DFT results

r2SCAN gives Zr3CoZn (Cmcm) a net magnetic moment of 0.00 μB/atom.
r2SCAN predicts that SrZn2MoN4 (P213) has a volume of 14.2 Å³/atom.
r²SCAN+U gives rhombohedral Fe11O16 (R-3m) a shear modulus of 55 GPa and a Young's modulus of 147 GPa.
r²SCAN, by a search for non-collinear orders predicts that orthorhombic KBa2SrCrTiRu2O12 (Cmme) has a net moment with spins free to turn of 1.80 μB per formula unit.
r2SCAN gives tetragonal Ba2CuO2(BO3) (I-42m) a volume of 13.8 Å³/atom.
revTPSS predicts that MnP-type IrSi (Pnma) has a volume of 13.8 Å³/atom. In experiments on it, the volume is 13.99 Å³/atom (diffraction).
r2SCAN predicts that RhPd2 (I4/mmm) (remark: the magnetic order is undecided) has a net magnetic moment of 0.28 μB/atom.
r2SCAN predicts that tetragonal Th4Mn2Ni8Be3Si3As4N4 (I4/mmm) has a volume of 14.6 Å³/atom.
r2SCAN gives triclinic Ta2Ru3 (P-1) a shear modulus of 101 GPa and a Young's modulus of 270 GPa.
r²SCAN+U predicts that trigonal Ni2Sc2O5 (P-3) has a volume of 10.7 Å³/atom.
r²SCAN+U gives Li36Ni9Ge2O31 (C2) an energy above competing phases of 42 meV/atom.
PBEsol gives a (11-26)-oriented surface of rhombohedral Hf3O (R-3c) a surface energy of 2.25 J/m2.
r2SCAN gives orthorhombic Ba2Sm2Mn4O11 (Ibam) a largest altermagnetic splitting of 0.02 eV, a mean altermagnetic splitting of 0.003 eV and a lead of the best altermagnetic order over the best other of 3.8 meV per magnetic atom.
PBEsol+DMFT at 600 K with a fixed double counting gives Ti2VFe3 (P63/mmc) (double counting: fixed, bands: pbesol, kelvin: 600) a magnetic ions' share of the states at the poorer edge of the gap by DMFT, taken as 0 if there is no gap or a wide band sets it of 0.00 %.
r²SCAN+rVV10 predicts that the (010) surface of VAs (P63/mmc) has a work function of 5.09 eV.
r2SCAN gives monoclinic Sr2IrO5 (P2_1/c) a density of 6.82 g/cm³, an energy above competing phases of -3 meV/atom and a cohesive energy of 5.19 eV/atom.
PBEsol+DMFT at 600 K with a fixed double counting, paramagnetic predicts that rhombohedral Fe5GeSi4 (R-3m) (double counting: fixed, bands: pbesol, kelvin: 600) has a paramagnet's gap by DMFT of 0.0 eV, a mass enhancement by DMFT of 1.35, an electronic heat capacity coefficient γ by DMFT, per formula unit of 6.7 mJ/(mol K²), a paramagnet's largest lasting local moment along one axis by DMFT of 0.13 μB and a largest instantaneous local moment along one axis by DMFT of 1.60 μB.
r2SCAN predicts that monoclinic Cu2Ti2O5 (Cm) has a net magnetic moment of 0.00 μB/atom.
r2SCAN predicts that tetragonal Ba2Mn2Co4Ni4Be3Si3As4 (I4/mmm) has a bulk modulus of 104 GPa.
r²SCAN+U gives rhombohedral TiTa3O6 (R-3) a net magnetic moment of 0.00 μB/atom.
r2SCAN gives cubic Ta3Cr (Pm-3n) a bulk modulus of 190 GPa.
PBEsol+DMFT at 600 K gives A-site-ordered perovskite BaLaCo2O6 (P4/mmm) (double counting: following, bands: pbesol, kelvin: 600) a magnetic ions' share of the states at the poorer edge of the gap by DMFT, taken as 0 if there is no gap or a wide band sets it of 0.00 %.
r2SCAN predicts that NbBe12 (Cmcm) has a formation energy of -0.16 eV/atom. Measurements on NbBe12 (I4/mmm) find a formation enthalpy of -29.8 kcal/mol (298 K).
r²SCAN+rVV10 gives trigonal MgScCl4 (P3m1) a formation energy of -2.25 eV/atom.
r2SCAN predicts that Be2InSi2N5 (P21) has a volume of 9.5 Å³/atom.
HSE06 predicts that orthorhombic LiCaSb (Pnma) has a computed least direct gap of 1.16 eV.
r²SCAN+rVV10 predicts that O1-NiO2 (P-3m1) has a density of 5.22 g/cm³ and a cohesive energy of 4.46 eV/atom.
HSE06 gives tetragonal Hf3Ni4Bi4 (I-42m) a computed least direct gap of 1.16 eV and a computed band gap with spin-orbit coupling of 0.57 eV.
r²SCAN+rVV10 predicts that orthorhombic Cs4SrCdTe4 (I222) has a shear modulus of 4 GPa and a Young's modulus of 12 GPa.
r2SCAN predicts that the (311) surface of MnZn2 (Fd-3m) has a work function of 4.31 eV.
r2SCAN gives rhombohedral Zr2BiS (R-3m) a bulk modulus of 106 GPa.
r2SCAN predicts that tetragonal K3Rh2 (P4/nmm) has a net magnetic moment of 0.00 μB/atom.